{"formula": "beta-ZnP₂", "xc": "r²SCAN", "elastic shear modulus [GPa]": 47, "Young's modulus of elasticity [GPa]": 117, "lab value": "ZnP2 (P41212): shear modulus = 39.3 GPa (single crystal, ultrasonic velocities)"}
{"formula": "Ru₃ThSi₂", "sg": "P6/mmm", "xc": "PBEsol", "theoretical energy band gap [eV]": 0.00}
{"formula": "Hf₂PbO₅", "sg": "Cmmm", "case": "(100) facet", "xc": "r²SCAN", "remark": "perhaps lowered by a distortion", "surface energy per unit area [J/m²]": 0.85}
{"formula": "NbIn₇Ag₈Te₈Se₈", "sg": "C2", "xc": "r²SCAN+rVV10", "magnetization M [μ_B/atom]": 0.00}
{"formula": "Ga₂Sr", "sg": "P6/mmm", "case": "(112̄2) facet", "xc": "r²SCAN+rVV10", "surface energy per unit area [J/m²]": 1.07}
{"formula": "Sb₄SiSe₈", "sg": "F4̄3m", "case": "(210) facet", "xc": "r²SCAN+rVV10", "surface energy per unit area [J/m²]": 0.27}
{"formula": "CoNbSi", "sg": "Pnma", "case": "(210) facet, no spin", "xc": "r²SCAN", "WF [eV]": 4.63}
{"formula": "TbSO₃F", "sg": "P2₁/m", "xc": "r²SCAN", "heat of formation [eV atom⁻¹]": -2.78}